{"compound": "C40 tantalum digermanide", "method": "CHGNet 0.3.0 (machine-learned potential)", "atomic volume [Å^3/atom]": 16.4, "observed": "volume = 15.79 Å³/atom (diffraction)"}
{"compound": "In₄Se₃S", "space_group": "R3m, no. 160", "method": "r2SCAN+rVV10", "atomic volume [Å^3/atom]": 28.7}